DFT results

| compound | symmetry | system | method | remark | result | measured |
|---|---|---|---|---|---|---|
| indium sodium sulfide (InNaS) | P4/mmm | - | DFT-PBEsol | - | near-Fermi-level density of states (DOS, window half-width ≈ 0.2 eV) 0.327 states/eV per atom; mean magnitude of the group velocity on the Fermi surface 6.153 10⁵ m/s | - |
| Suzuki-type Na6MnCl8 | - | ε_[110] = -1.5%, uniaxial | MACE-MPA-0 (machine-learned potential) | - | atomic volume 24 Å^3/atom | unstrained Na6MnCl8 (Fm-3m): volume = 23.59 Å³/atom (diffraction) |
| BaAl2TiO6 | R32 | - | RPBE | - | average electron effective mass 1.09 m0 | - |
| ordered Hf0.5Zr0.5SnSe4 | - | free-standing 2D crystal, uniaxial Δa/a0 = -1.2%, with a the shortest lattice vector | optB88-vdW | - | σ2D (uniaxial, tensile positive) -0.768 N/m | - |
| Ga2NP | P-4m2 | - | MACE-MPA-0 (machine-learned potential) | - | Voigt–Reuss–Hill shear modulus 35.57 GPa; Young's modulus (Voigt–Reuss–Hill average) 92.94 GPa; elastic stiffness coefficient c11 132.7 GPa; elastic stiffness coefficient c12 39.08 GPa; elastic stiffness coefficient c13 64.41 GPa; elastic stiffness coefficient c33 120.2 GPa | - |
| Y3In5N8 | Cmm2 | +2.4% biaxial strain in the (001) plane, other dimensions held | DFT (LDA) | doubtful | hole effective mass (harmonic mean over directions) 0.522 m0; energy relative to the unstrained structure 18.43 meV/atom | - |
| ordered Pd2Si0.5Ge0.5 | P-6m2 | - | DFT-r2SCAN | doubtful: it includes the strain energy of another functional's geometry | formation enthalpy -0.4 eV atom⁻¹ | - |
| cubic BSb | - | - | DFT-PBEsol | - | Voigt-Reuss-Hill Poisson ratio ν_VRH 0.167; Vickers hardness (empirical model) 12.81 GPa; polycrystalline longitudinal sound velocity 5.962 km s⁻¹; S-wave velocity of the polycrystalline material 3.770 km s⁻¹; Debye temperature derived from elastic moduli 467.4 K | - |